DFT results

G₀W₀@r²SCAN run on MoSc₂O₆ (P321) finished: computed difference between the direct and fundamental G0W0 band gaps without excitonic effects = 0.12 eV
r²SCANh, of the electrons alone, at long wavelengths run on Ta₇LuO₁₉ (P6̄c2) finished: linear birefringence = 0.055, optical refractive index = 2.181
DFT (r2SCAN) run on AgCuHgGeTe4 (I-4), (121) surface finished: γ_surf = 0.3 J m⁻²
r²SCAN+rVV10 run on ordered ZnTe₀.₂₅S₀.₇₅ (R3m) finished: theoretical density = 4.71 g cm⁻³, energy above the convex hull of competing phases = 63 meV per atom, cohesive energy (E_coh) = 3.11 eV per atom
hybrid DFT (HSE06) run on delafossite CuGaO2 (R-3m) finished: computed VBM–CBM gap = 2.4 eV; vs observed: band gap 2.55 eV (powder, optical absorption)
AMSET (on HSE06's bands) run on In₂CdGeN₄ (I4̄2m) finished: μe in the photodiode = 1818.5 cm² V⁻¹ s⁻¹, hole drift mobility in the photodiode = 70.5 cm² V⁻¹ s⁻¹
PBEsol, on the structure from r²SCAN+U+rVV10 run on wolframite-type manganese molybdate finished: PBEsol high-frequency dielectric constant = 10.18
hybrid DFT (HSE06) run on SrGd2O4 (Pnma) finished: computed Eg^dir = 5.07 eV, computed electronic band gap Eg with SOC included = 5.04 eV
r²SCAN, static, by perturbation theory run on gallium(III) nitride finished: static SHG d_max (parallel polarizations) = 3.32 pm/V, static powder d_eff = 2.201 pm/V
r²SCAN+U run on trirutile VTa₂O₆ finished: net spin moment = 0.0 μB per atom
DFT (r2SCAN) run on Al₆CuRu₅ (Immm) finished: bulk modulus B0 = 204 GPa
Meep, on r²SCAN with the gap of HSE06 run on Ru₂Tb₅O₁₂ (C2/m) finished: polarization contrast ratio of the wire grid at a wavelength of 193 nm = 17.6 dB, WGP transmittance T at λ = 193 nm = 37 %
hybrid DFT (HSE06) run on cesium hexafluorogermanate (Fm3̄m) finished: computed VBM–CBM gap = 8.6 eV
DFT (r2SCAN) run on BeHo₅S₄ (I4/m), (001) facet finished: workfunction = 2.9 eV
an optimally tuned hybrid (PBE-based) run on trigonal zirconium molybdate (P3̄1c) finished: tuned SR EXX fraction = 22.3 %, spread of the Wannier function used for tuning = 1.11 Å²
Boltzmann equation in r²SCAN run on CdAg₂SiS₄ (Pmn2₁) finished: wave-like tunneling fraction of the lattice thermal conductivity at room temperature from the Boltzmann transport equation with r2SCAN = 19.78 %, max/min LTC anisotropy at room temperature (DFT-r2SCAN + BTE) = 1.29, lattice thermal conductivity along the least conductive direction at room temperature (BTE, r2SCAN) = 0.62 W/m-K, mean relative phonon linewidth at room temperature (BTE, r2SCAN) = 4.90 %, average lattice thermal conductivity at room temperature from the Boltzmann transport equation with r2SCAN = 0.73 W/m-K
DFT (r2SCAN) run on BaSeF (C2/m) finished: computed VBM–CBM gap = 2.2 eV
DFT (r2SCAN) run on V₃ZnO₇ (Pnma) finished: ΔHf = -2.4 eV per atom
DFT (r2SCAN) run on Al₂InP₃ (Cc) finished: cell volume per atom = 22 Å³ per atom
DFT (r2SCAN) run on BaCu2Sb2 (P4/nmm) finished: theoretical density = 7.14 g cm⁻³, energy above the convex hull of competing phases = -9 meV per atom, cohesive energy (E_coh) = 3.53 eV per atom, electronic density of states at the Fermi level N(EF) = 0.32 per eV per atom
DFT (r2SCAN) run on HfGeTe3 (Pnma), (001) surface finished: γ_surf = 0.0 J m⁻²
DFT (r2SCAN) run on AcAs (Fm3̄m) finished: ΔHf = -1.8 eV per atom
HSE06 with spin-orbit coupling where it matters, over all directions run on AlAuSe₂ (I4̄2d) finished: CBM effective mass = 0.12 m_e
r²SCAN+U with independent particles and r²SCAN+U's gap run on CoCu₂B₂O₆ (P2₁/c) finished: polarization anisotropy of the absorption onset = 0.10 eV, independent-particle electronic dielectric constant = 4.01, optical absorption coefficient α at 589 nm = 7.82 per μm, photovoltaic efficiency limit for an absorber thickness of 30 nm = 6.31 %